Cu6GaAlF12 [R-3m] / PET-MAD-S 1.6 (machine-learned potential) / enthalpy of formation -1.89 eV per atom
SrCa$_{3}$Zn$_{2}$P$_{4}$ [Amm2, orthorhombic] / r2SCAN meta-GGA (remark: doubtful) / enthalpy of formation -1.00 eV per atom
CdSnTeSe [P$\bar{6}$m2, hexagonal] / rev-vdW-DF2 / enthalpy of formation -0.23 eV per atom
Hf5VC4 [P-3m1] / DFT (PBEsol) / enthalpy of formation -0.67 eV per atom
Ag$_{11}$CuSn$_{4}$ [Pm, monoclinic] / SevenNet-0 (machine-learned potential) / enthalpy of formation -0.02 eV per atom
Li$_{2}$P$_{3}$ [C2/m, monoclinic] / rev-vdW-DF2 (remark: doubtful: it includes the strain energy of another functional's geometry) / enthalpy of formation -0.34 eV per atom
KLaTi$_{2}$O$_{6}$ [Amm2, orthorhombic] / DFT (PBEsol) / enthalpy of formation -3.19 eV per atom
NiSb2F12 [P-1] / rev-vdW-DF2 / enthalpy of formation -2.20 eV per atom
SrPbHf$_{2}$O$_{6}$ [Pmm2, orthorhombic] / DFT (PBE) (remark: doubtful: it includes the strain energy of another functional's geometry) / enthalpy of formation -2.88 eV per atom
TiRhAl$_{2}$ [I4/mmm, tetragonal] / DFT-LDA (remark: doubtful: it includes the strain energy of another functional's geometry) / enthalpy of formation -0.59 eV per atom
Mg$_{2}$Ge [P6$_{3}$/mmc, hexagonal] / SevenNet-0 (machine-learned potential) / enthalpy of formation -0.16 eV per atom [observed: Mg2Ge (Fm-3m): formation enthalpy -120 kJ/mol (most negative of the published measurements)]
PbTaCSn [P3m1] / r2SCAN meta-GGA (remark: doubtful: it includes the strain energy of another functional's geometry) / enthalpy of formation 0.70 eV per atom
WSeTe [P$\bar{3}$m1, trigonal] / vdW-DF-cx / enthalpy of formation -0.22 eV per atom
Co$_{2}$NiSi$_{6}$ [P$\bar{3}$m1, trigonal] / DFT (PBEsol) / enthalpy of formation -0.55 eV per atom
V$_{4}$TiCN$_{4}$ [P3m1, trigonal] / SevenNet-l3i5 (machine-learned potential) / enthalpy of formation -1.07 eV per atom
CdZnSn$_{4}$O$_{10}$ [Amm2, orthorhombic] / revTPSS (remark: doubtful: it includes the strain energy of another functional's geometry) / enthalpy of formation -1.50 eV per atom
hexagonal CrFePt2P2 [P-62m, #189] / DFT (PBE) / enthalpy of formation -0.28 eV per atom
AgCd [Pm$\bar{3}$m, cubic] / MACE-MPA-0 (machine-learned potential) / enthalpy of formation -0.06 eV per atom [observed: formation enthalpy -10.9 kJ/mol, or -0.0565 eV/atom (298 K)]
PbCdS$_{2}$ [Cm, monoclinic] / r2SCAN+rVV10 / enthalpy of formation -0.58 eV per atom
Pb$_{2}$SnTiO$_{6}$ [R3m, rhombohedral] / DFT (PBEsol) / enthalpy of formation -1.91 eV per atom
CuSbF4 [Cmmm] / PBE+rVV10L / enthalpy of formation -1.75 eV per atom
Ir$_{2}$Pt$_{2}$GeSi$_{3}$ [Pm, monoclinic] / LAK (remark: doubtful: it includes the strain energy of another functional's geometry) / enthalpy of formation -0.64 eV per atom
RuPtGeSi [P4mm, tetragonal] / revTPSS (remark: doubtful: it includes the strain energy of another functional's geometry) / enthalpy of formation -0.40 eV per atom
Mn$_{3}$SnP [R$\bar{3}$m, rhombohedral] / r2SCAN meta-GGA (remark: doubtful: it includes the strain energy of another functional's geometry) / enthalpy of formation -0.10 eV per atom